DFT results

Formula; Symmetry; Case; measured; Functional; Atomic volume [Å^3/atom]
hexagonal diamond Si; -; at a pressure of 4 GPa; Si (Fd-3m) at ambient pressure: volume 20.02 Å³/atom (298 K, diffraction); revPBE; 19.9
NaCl-type SeSr; -; (001) biaxial strain, ε = -1.2%; unstrained SeSr (Fm-3m): volume 30.23 Å³/atom (diffraction); PET-OMat-S (machine-learned potential); 30.7
KS₂Y; #166; -; volume 25.54 Å³/atom (293 K, diffraction); WC; 25.2
Ba2SrAl3Si3H3; R3; -; -; PET-OMAD-S (machine-learned potential); 19.7
C₃Ta₂Ti; #164; -; -; PET-OMat-S (machine-learned potential); 10.9
delta′-LiAl3; Pm-3m; -; -; DFT-PBEsol; 16.0
α-Zr; P63/mmc; at 1.5 GPa; Zr (P63/mmc) at ambient pressure: volume 23.28 Å³/atom (diffraction); PET-OMAD-S (machine-learned potential); 22.1
wurtzite InN; P63mc; -; volume 15.39 Å³/atom (diffraction); GFN1-xTB (tight binding); 17.4